DFT results

Q: What does GGA-PBEsol give for NiPd2Co2Fe5 [Amm2] (uniaxial [100] strain of +2%, laterally clamped)?
A: The density of states N(E) averaged over approximately E_F ± 0.2 eV is 0.876 states/eV per atom, the spin polarization near the Fermi level is -65.94 %, the maximum atom-resolved spin moment is 2.826 μ_B, the E(ε) − E(0) is 3.923 meV per atom and the longitudinal stress in uniaxial tension (+) or compression (−) is 5.081 GPa.

Task: estimate the GGA-PBE result for VHf10Sb5 [I422].
Answer: E_form -0.42 eV per atom

Q: What does PBE+D3 give for Al2NP [R3m] (-3% uniaxial strain along [1-100])?
A: The volume per atom is 15.0 Å³ per atom.

Q: What does PBE0 give for ordered Si0.5Sn0.5 [Cm] (ε_biax = +2% in the (001) plane) (remark: doubtful: the step to a band edge, which was taken from another method's bands, may not hold here)?
A: The theoretical bandgap energy is 1.10 eV.

Task: estimate the GGA-PBEsol result for Al3CuNi2 [P4mm].
Answer: E_form -0.42 eV per atom

Q: What does PBE+D3(BJ) give for cubic perovskite AlLaO3 (uniaxial [110] strain of -3%)?
A: The volume per atom is 10.7 Å³ per atom.
In experiments on unstrained AlLaO3 (Pm-3m), the volume is 11.11 Å³/atom (diffraction).

Task: estimate the SevenNet-0 (machine-learned potential) result for Si5C3 [P-43m] (at 2 GPa).
Answer: volume per atom 12.4 Å³ per atom

Task: estimate the GGA-PBEsol result for a free-standing 2D crystal of ZrAsBr (in-plane uniaxial ε = +1.2%, ⊥ shortest lattice translation).
Answer: E(ε) − E(0) 0.815 meV per atom and uniaxial membrane stress (negative in compression) 0.618 N/m

Q: What does GGA-PBEsol give for WSiC2 [P3m1] (-1.5% uniaxial strain along [11-20])?
A: The mean transverse strain ε_trans is 0.341 %.

Q: What does GW (G₀W₀@PBE) give for ordered ZnS0.5Se0.5 [P-4m2]?
A: The theoretical bandgap energy is 2.43 eV.

Q: What does GGA-PBE give for fluorite TiO2 [Fm-3m]?
A: The ΔE (vs. C2/m phase) is 305.6 meV per atom.

Q: What does GGA-PBEsol give for Tl3BrI2 [P4/mmm]?
A: The elastic stiffness constant C33 is 40.95 GPa and the elastic stiffness constant C44 is 8.06 GPa.